La₃Te₄ (I4̄3d) by DFT (LDA) → volume 30.1 Å³/atom [experimental value: volume = 31.88 Å³/atom (diffraction)]
Nb2Ni (Cmmm), Amm2 order by SevenNet-l3i5 (machine-learned potential) (remark: doubtful: it relaxed to a cell whose proportions differ from the given one's by over 8%) → volume 16.2 Å³/atom
W₇Ni (I4/mmm) by DFT-r2SCAN → volume 15.4 Å³/atom
Ca4SnGeTe6 (C2/m) by DFT-PBEsol → volume 30.5 Å³/atom
Mn₅Co₃B₈ (Cm) by DFT-PBEsol → volume 7.9 Å³/atom
RuCuF₆ (P3̄1c) by DFT-PBEsol → volume 12.2 Å³/atom
Sn₂Ta₂O₇ (C2/m) by DFT-r2SCAN → volume 14.0 Å³/atom [experimental value: Sn2Ta2O7 (Fd-3m): volume = 13.08 Å³/atom (diffraction)]
Pb₂MgZn₃S₆ (Pm) by DFT-r2SCAN → volume 23.1 Å³/atom
AuAg₈ (I4/mmm), +1.5% (001) biaxial strain by EAM (force field) → volume 17.1 Å³/atom
δ-NbNi₃ by DFT-HSE06 → volume 11.9 Å³/atom [experimental value: volume = 12.32 Å³/atom (diffraction)]
Ta₂MoSi₂ (P4/mbm) by PET-OMat-S (machine-learned potential) → volume 15.4 Å³/atom
L12 Pd₃Sn (Pm3̄m), -1% (001) biaxial strain by DFT-HSE06 → volume 15.9 Å³/atom [experimental value: unstrained Pd3Sn (Pm-3m): volume = 15.61 Å³/atom (diffraction)]
LaCoIr (Imma), at 5 GPa by DFT-PBEsol → volume 16.5 Å³/atom
NbCo₄Al₃ (I4/mmm), -1% (001) biaxial strain by DFT-PBEsol → volume 11.9 Å³/atom
Mg₂ZnHgTe₄ (Pm) by DFT-PBEsol → volume 32.2 Å³/atom
ordered GaSe₀.₆₂₅S₀.₃₇₅ (P3m1), at 2 GPa by rVV10 → volume 23.2 Å³/atom